Calculated properties

Formula	Space group	Case	Functional	Remark	Result	experiment
tetragonal cadmium beryllium zinc sulfide CdBeZn₂S₄	I-42m	-	r²SCAN	-	density ρ 4.079 g cm⁻³; average nearest-neighbor distance 2.230 angstrom; a 5.435 angstrom; cell length c 10.49 angstrom; avg. NN distance at the Cd site (4 neighbors) 2.527 angstrom	-
triclinic C₄Cl₄S₃	P-1	(001) plane strained biaxially by +0.75%	HSE06+D3	-	theoretical smallest direct gap 3.341 eV; total energy per atom referenced to zero strain 0.013 meV per atom; average in-plane stress (tensile positive) 0.104 GPa	-
Ir6GaAl5	Cmmm	-	SevenNet-0 (machine-learned potential)	-	ΔEf -0.86 eV per atom	-
tetragonal sodium magnesium antimonide NaMgSb	P4/nmm	+2% [110] uniaxial strain	GW (G0W0@LDA)	-	theoretical band gap Eg 1.66 eV	-
orthorhombic Zr-Co-Cu compound Zr₈Co₃Cu	C222	-	PBEsol	-	ΔEf -0.25 eV per atom	-
SrMoS3	Pm-3m	-	AM05	-	volume per atom 20.9 Å3/atom	-
monoclinic CuBS₂	P2₁	+1.5% [001] uniaxial strain	LDA	doubtful	average electron effective mass 1.79 m_e	-
Pb2ScBiO6	R-3	-	HSE06	-	average electron effective mass 0.54 m_e	-
In4BiS3	I4/mmm	-	RPA@r2SCAN	-	ΔEf -0.43 eV per atom	-
orthorhombic PH₃	Ama2	-	HSE06+D3(BJ)	-	theoretical band gap Eg 5.39 eV	-
monoclinic potassium gold zirconium telluride K₂Au₂ZrTe₄	P2	ordered, space group C222, 50% unlike pairs	r²SCAN	-	relative energy taking the C222 atomic ordering with 100% unlike-species pairs as zero 85.37 meV per atom	-
orthorhombic Ca₂OS	Pmmn	-	PBEsol	-	hole effective mass mh* harmonically averaged over directions 0.512 m_e	-
hexagonal Mg-Ga compound Mg₂Ga	P-62c	2 GPa	PBEsol	-	volume per atom 18.9 Å3/atom	Mg2Ga (P-62c) at ambient pressure: volume 20.15 Å³/atom (diffraction)
Hf6PtAl2	P-62m	-	rSCAN	-	R at 589 nm 49.44 %; real refractive index (589 nm) 3.814; extinction coefficient k at 589 nm 2.645; real refractive index (193 nm) 1.617; extinction coefficient k at 193 nm 1.958	-
Pt2Al3	P-3m1	+2% uniaxial strain along [11-20], other dimensions held	HSE12s	-	theoretical band gap Eg 0.00 eV	-
triclinic Th₂NAsO	P1	-	HSE06	-	volume per atom 19.7 Å3/atom	-
SnVS3Se	Pm	-	r2SCAN+rVV10	-	N(E) within ~0.2 eV of EF 0.359 states/eV per atom; spin polarisation in the vicinity of the Fermi level 72.95 %; highest spin moment of any atom 1.222 Bohr magnetons	-
tetragonal magnesium scandium silicide MgScSi₆	P4/mmm	at the lattice parameters of MgScGa₆	PBEsol	-	bulk modulus 57 GPa	-
tetragonal Mn-Pd-Al compound Mn₂Pd₃Al	P4mm	AFM, alternating (001) planes	PBEsol	-	volume per atom 14.4 Å3/atom	-
Cu3Co4Ru	Cm	-	PET-OMat-S (machine-learned potential)	-	bulk modulus 170 GPa	-
orthorhombic Y₃AgPd₂Si₂Ge	Amm2	-	PBEsol+DMFT	-	maximum long-time d-shell magnetic moment in the paramagnetic phase 0.034 Bohr magnetons; max. d-shell μ_inst 0.768 Bohr magnetons; mass enhancement m*/m 1.011	-
tetragonal YVNO	P4/mmm	-	HSE06	-	theoretical band gap Eg 1.92 eV	-
trigonal Hg₃Mg₅S₇Se	P3m1	(0001) plane strained biaxially by +2%	PBEsol	-	volume per atom 24.5 Å3/atom	-
ZrTaRu2	P4/mmm	-1.2% uniaxial strain along [100]	PET-OMat-S (machine-learned potential)	-	volume per atom 16.7 Å3/atom	-